Zr₃Ge₃N₈ (space group R3) was studied in PET-OMAD-S (machine-learned potential) (remark: doubtful: it relaxed to a cell whose proportions differ from the given one's by over 8%), where its volume per atom equals 12.5 Å3/atom. rock-salt SnTe (space group Fm-3m) was studied in r2SCAN meta-GGA, where its volume per atom equals 32.1 Å3/atom. In experiments on it, the volume is 31.55 Å³/atom (diffraction). Within MACE-MPA-0 (machine-learned potential), Al₈C₃N₄ (space group R3̄m) (under an applied pressure of 5 GPa) is found to have a volume per atom of 11.1 Å3/atom. In experiments on Al8C3N4 (R-3m) at ambient pressure, the volume is 10.93 Å³/atom (diffraction). Sr2CaHf3O9 (space group P4/mmm) was studied in SevenNet-l3i5 (machine-learned potential), where its bulk elastic modulus equals 166 GPa. Zn₂GeSe₃ (space group P3m1) was studied in rev-vdW-DF2, where its formation energy equals -0.42 eV atom⁻¹. Within GGA-PBEsol, GaAs (gallium monoarsenide) is found to have a Poisson's ratio from the Hill-averaged bulk and shear moduli of 0.243, an estimated Vickers hardness (empirical correlation) of 6.533 GPa, a longitudinal wave velocity of the polycrystalline aggregate of 4.904 km/s, a polycrystalline transverse sound velocity of 2.858 km/s and a Debye temperature Θ_D from the average sound velocity of 333.5 K. Measurements on it find a Poisson's ratio of 0.24, a Knoop hardness of 7.5 GPa, a longitudinal speed of sound of 5.24 km/s, a transverse speed of sound of 3.35 km/s (300 K) and a Debye temperature of 360 K (300 K). Within MACE-MPA-0 (machine-learned potential), ReMn₅Pt₂ (space group Amm2) is found to have a G_H of 78.42 GPa, a modulus of elasticity (Hill average) of 193.9 GPa, a Poisson's ratio from the Hill-averaged bulk and shear moduli of 0.236, a longitudinal wave velocity of the polycrystalline aggregate of 4.186 km/s, a polycrystalline transverse sound velocity of 2.460 km/s and a Debye temperature Θ_D from the average sound velocity of 339.8 K. rocksalt stannous sulfide (space group Fm3̄m) was studied in GGA-PBEsol, where its G_H equals 33.25 GPa, its modulus of elasticity (Hill average) equals 84.33 GPa, its single-crystal elastic constant C11 equals 152.9 GPa, its single-crystal elastic constant C12 equals 14.50 GPa, its single-crystal elastic constant C44 equals 19.36 GPa and its Poisson's ratio from the Hill-averaged bulk and shear moduli equals 0.268. Experimentally, SnS (Pnma) has a shear modulus of 14.5 GPa (ultrasonic pulse echo), a Young's modulus of 39.6 GPa (ultrasonic pulse echo) and a Poisson's ratio of 0.37 (ultrasonic pulse echo). ordered In₁.₅Al₀.₅O₃ (space group R3) (-2.4% [0001] uniaxial strain) was studied in GW (G₀W₀@PBE), where its calculated band gap E_g equals 2.89 eV. A two-dimensional structure of Hf₄VSnS₁₂ was studied in HSEsol, where its maximum atom-resolved spin moment equals 1.028 μB. Within rigid-ion Morse (force field), Mg₃MnO₄ (space group C2/m) (+1.5% [001] uniaxial strain) is found to have a volume per atom of 9.9 Å3/atom. Within GGA-PBEsol, CrVO₄ (chromium(III) vanadate) (space group Cmmm) is found to have a calculated band gap E_g of 0.00 eV. As measured, CrVO4 (Cmcm) has an optical gap of 2.62 eV (from a Tauc plot for direct transitions, at room temperature, by optical absorption, on a pressed polycrystalline pellet).